Computed values

| formula | symmetry | case | theory | remark | result | expt. |
|---|---|---|---|---|---|---|
| RbCuBr2 | Cmcm | (110) surface | r2SCAN+rVV10 | - | γ_surf 0.26 J/m² | - |
| Sr2Mn2O5 | Pbam | - | Boltzmann equation in the hybrid HSE06 | - | κ_C/(κ_P + κ_C) at 300 K (phonon BTE, HSE06) 9.03 %; mean phonon Γ/ω (HSE06, 300 K) 2.2 % | - |
| (010) lithium chromate surface | Pmn2₁ | no spin | r2SCAN meta-GGA | - | γ_surf 0.37 J/m² | - |
| SrAg₂ | Imma | - | OFR2 | - | cell volume per atom 24.7 Å³ per atom | volume = 25.57 Å³/atom (diffraction) |
| Mo₃Al₂GeSi₃ | C2 | - | r2SCAN+rVV10 | - | cell volume per atom 14.1 Å³ per atom | - |
| SrMn₄O₈ | C2/m | - | r2SCAN meta-GGA | - | max. atomic moment 3.23 μ_B; μ_0M 0.00 T; energy of the lowest non-ferromagnetic order relative to the ferromagnetic state -16 meV per magnetic atom | - |
| KCuZrS₃ | Cmcm | - | AMSET without the carriers' screening of phonons (r2SCAN's bands fitted to HSE06's, with spin-orbit coupling) | - | hole mobility at 600 K (AMSET) 6 cm2/V·s; AMSET power factor S²σ at optimal hole doping at 600 K 3.5 μW/(cm K²); p-type Seebeck coefficient S (10¹⁹ cm⁻³, 600 K, AMSET) 381 uV/K; peak p-type ZT at 600 K with an assumed lattice thermal conductivity 0.19; hole drift mobility along the second-best axis at T = 600 K from AMSET 5 cm2/V·s; hole POP scattering rate at 600 K (undoped crystal) 411.4 per ps | - |
| α-sodium trioxovanadate(V) | - | - | HSE06 hybrid DFT | - | calculated energy gap 4.84 eV | band gap = 3.1 eV (powder, 295 K, diffuse reflectance) |
| Pt₇CdSb₂ | I4/mmm | - | anisotropic Eliashberg theory in r2SCAN | - | superconducting transition temperature from anisotropic Eliashberg theory with the r2SCAN functional 0.0 K | - |
| Bi₁₂TiO₂₀ | I23 | - | r2SCANh, of the electrons alone, at long wavelengths | - | birefringence 0.000; RI 2.323 | refractive index = 2.56 |
| NiGeF6 | R-3 | - | r2SCAN meta-GGA | - | formation energy from the elements -2.52 eV atom⁻¹ | - |
| Ba₅W₂N₇ | P-1 | - | r2SCAN, of the electrons alone, at long wavelengths | - | birefringence 0.129; RI 2.381 | - |
| antiperovskite Sc₃AlC | - | - | r2SCAN meta-GGA | - | B_0 106 GPa | - |
| BiInS2 | R-3m | - | r2SCAN+rVV10 | - | shear modulus G 23 GPa; Young's modulus 58 GPa | - |
| Li2SiS3 | Cc | - | r2SCAN+rVV10 | - | ρ 1.99 g cm⁻³; energy above the convex hull of competing phases -13 meV atom⁻¹; E_coh 4.09 eV atom⁻¹ | Li2SiS3 (equilibrium orthorhombic, Cmc21): density = 1.97 g/cm³ (calculated from lattice parameters) |
| LaPd₂Ga₃ | P6/mmm | - | r2SCAN meta-GGA | - | net magnetic moment μ 0.00 Bohr magnetons per atom | - |
| ZnSb2O4 | P42/mbc | - | HSE06 hybrid DFT | - | calculated smallest valence-to-conduction band separation at the same k-point 3.66 eV; calculated band gap in the presence of spin-orbit coupling 3.62 eV | - |
| Nd₃AlO₆ | Cmc2₁ | - | r2SCAN meta-GGA | - | total (electronic + ionic) dielectric constant 14.1 | - |
| ScAu₂ | Imma | - | r2SCAN meta-GGA | - | formation energy from the elements -0.67 eV atom⁻¹ | ScAu2 (I4/mmm): formation enthalpy = -250.2 kJ/mol (high-temperature direct synthesis calorimetry) |
| MgTi₄N₅ | Immm | - | phonons alone in PBEsol, at 300 K | - | 300 K mean free path of conduction electrons 4.5 nm | - |
| LiMoN₂ | R3m | - | r2SCAN meta-GGA | - | formation energy from the elements -0.62 eV atom⁻¹ | LiMoN2 (R3): formation enthalpy = -390 kJ/mol (high-temperature calorimetry) |
| gittinsite (CaZrSi₂O₇) | - | - | r2SCAN+rVV10 | - | formation energy from the elements -3.39 eV atom⁻¹ | - |
| CoAs₂O₆ | P-31m | - | HSE06 hybrid DFT | without scattering by spins | lattice contribution to the a-axis thermal conductivity at 300 K (HSE06 + BTE) 23.48 W m⁻¹ K⁻¹; HSE06 phonon thermal conductivity in the b direction at 300 K from Boltzmann transport theory 23.48 W m⁻¹ K⁻¹; c-axis lattice thermal conductivity at 300 K from the Boltzmann transport equation with HSE06 10.69 W m⁻¹ K⁻¹; κ_L,avg (300 K, isotopically pure, BTE, HSE06) 19.24 W m⁻¹ K⁻¹; maximum directional lattice thermal conductivity κ_lat at T = 300 K (BTE with HSE06 force constants) 23.48 W m⁻¹ K⁻¹ | - |
| Zr₂NiGe₂ | C2/m | - | anisotropic Eliashberg theory in r2SCAN | - | anisotropic Eliashberg Tc with the r2SCAN functional (incl. SOC correction, if any) 1.3 K | - |